First-principles data

When PtZrHfSe6 (#156) (+0.5% biaxial strain in the (0001) plane) is calculated with rev-vdW-DF2, the cell volume per atom is 24.5 Å3/atom.
We ran r2SCAN on SnAgPd2 (#225) and found that its lattice parameter a is 6.450 Å, its crystallographic density Dx is 10.88 g/cm3 and its mean nearest-neighbour distance is 2.793 Å.
We ran LDA on Cu2ZrBi2 (P-3m1) and found that its electronic density of states near the Fermi level (within about 0.2 eV) is 0.389 states/eV per atom, its arithmetic mean of the Voigt and Reuss shear moduli is 15.86 GPa, its Young's modulus E in the Hill approximation is 43.04 GPa, its second-order elastic constant C11 is 121.8 GPa, its second-order elastic constant C12 is 63.66 GPa and its second-order elastic constant C13 is 22.36 GPa.
When GaRhFeZr (#216) (at 9 GPa) is calculated with PET-OMAD-S (machine-learned potential), the minimum optical phonon frequency ω_min at the Γ point (imaginary modes negative) is 205.9 cm-1.
We ran r2SCAN on VNi2PO7 (#8) and found that its average electron effective mass is 2.42 m₀.
We ran PBEsol on O3-NaCoO2 (R-3m) and found that its lattice parameter a is 2.890 Å, its unit-cell parameter c is 15.44 Å, its crystallographic density Dx is 5.081 g/cm3, its mean nearest-neighbour distance is 2.024 Å, its shortest O–X distance (X in the first shell) is 1.926 Å and its longest O bond length in the first coordination shell is 1.926 Å. In the lab, it shows a = 2.888, c = 15.599 Å (rhombohedral layered, 300 K, hexagonal setting, powder XRD).
We ran HSE06 on TiSrSb (#139) (+0.5% biaxial strain in the (110) plane) (remark: without LO-TO splitting) and found that its highest optical phonon frequency at Γ is 229 cm-1.
We ran mBJ on In4SbP3 (#215) and found that its mh* (harmonic average over directions) is 0.178 m₀.
We ran MACE-MPA-0 (machine-learned potential) on Al7N2P4As (#160) (remark: without LO-TO splitting) and found that its highest optical phonon frequency at Γ is 667 cm-1.
We ran LDA on Ge3Si5 (#160) (+1.6% uniaxial strain along [0001]) and found that its cell volume per atom is 20.6 Å3/atom.
We ran PBEsol on BaSr2Pb3SeS5 (Cm) and found that its K0 is 53 GPa.
When IrCa2Si (#38) is calculated with OFR2, the cell volume per atom is 23.6 Å3/atom.
We ran PBEsol on LuMgNO (P4/mmm) (remark: without LO-TO splitting) and found that its highest optical phonon frequency at Γ is 519 cm-1.
We ran HSE06 on AlGaN2 (#8) (+2.25% uniaxial strain along [100]) and found that its calculated VBM–CBM gap is 4.14 eV.
We ran rev-vdW-DF2 on Mo3ZrCN (#44) and found that its electronic density of states near the Fermi level (within about 0.2 eV) is 0.515 states/eV per atom.
We ran HSE06 on Ga2InP3 (#25) (on the lattice of InGa2As3) and found that its calculated smallest direct gap is 1.245 eV.
We ran PBEsol+D3 on Bi2O2Se (I4/mmm) (-1.5% biaxial strain in the (110) plane) and found that its cell volume per atom is 18.1 Å3/atom. Experiment gives unstrained Bi2O2Se (I4/mmm) a volume of 18.49 Å³/atom (diffraction).
We ran r²SCAN+rVV10 on FeNb5 (#123) and found that its electronic density of states near the Fermi level (within about 0.2 eV) is 1.003 states/eV per atom, its spin polarization near EF is 9.84 % and its maximum site-projected spin moment is 2.060 μ_B.
We ran PET-MAD-S 1.6 (machine-learned potential) on Ca2MgSe3 (Immm) and found that its minimum optical phonon frequency ω_min at the Γ point (imaginary modes negative) is 47.64 cm-1.
We ran LDA on Cu4PtNb (#216) (+1.6% biaxial strain in the (110) plane) and found that its electronic density of states near the Fermi level (within about 0.2 eV) is 0.590 states/eV per atom, its energy relative to the unstrained structure is 7.086 meV atom⁻¹ and its average in-plane normal stress (+ tensile, − compressive) is 5.626 GPa.
We ran PBEsol on Al2B3N4As (Imm2) and found that its arithmetic mean of the Voigt and Reuss shear moduli is 159.5 GPa, its Young's modulus E in the Hill approximation is 386.9 GPa, its polycrystalline Poisson's ratio ν (Hill average) is 0.213, its Vickers hardness (empirical model) is 24.08 GPa, its polycrystalline P-wave velocity is 10.47 km s⁻¹ and its shear sound speed (polycrystalline) is 6.326 km s⁻¹.
We ran rSCAN on Zn2AuLaSi (#44) (on the lattice of LaAuZn2Ge) and found that its calculated VBM–CBM gap is 0.00 eV.
When SrLi2GeS4 (#121) is calculated with PET-OMat-S (machine-learned potential), the cell volume per atom is 21.4 Å3/atom. Measurements on it find a volume of 20.73 Å³/atom (293 K, diffraction).
When ErRbK2I6 (#146) is calculated with r²SCAN0, the cell volume per atom is 48.9 Å3/atom.